Ga5BP4Sb2 [Pmm2] / TM / electronic density of states near the Fermi level (within about 0.4 eV): 0.054 states/eV per atom
epsilon-ditungsten carbide, +1% biaxial strain in the (11-20) plane / PBEsol / electronic density of states near the Fermi level (within about 0.2 eV): 0.582 states/eV per atom / strain energy: 4.552 meV/atom / average of the two in-plane principal stresses (tension taken as positive): 6.111 GPa
Ti3Ga [I4/mmm], +3% biaxial strain in the (001) plane / PBEsol / atomic volume: 16.2 A^3/atom; vs experimental value: unstrained Ti3Ga (P63/mmc): volume = 16.54 Å³/atom (diffraction)
ordered Hf2In0.5Ga0.5C [R-3m] / vdW-DF3-opt2 / electronic density of states near the Fermi level (within about 0.2 eV): 0.269 states/eV per atom
Al2GeSe [I-42d] / r2SCAN / atomic volume: 23.6 A^3/atom
MnNiN2 [I-42d] / rSCAN / electronic density of states near the Fermi level (within about 0.2 eV): 0.728 states/eV per atom
thortveitite-type indium disilicate, -4.5% biaxial strain in the (010) plane, other dimensions held / AK13 (remark: doubtful) / hole conductivity effective mass (directional harmonic mean): 2.784 m0
Ca6SiGe5 [C2] / PBEsol / atomic volume: 23.9 A^3/atom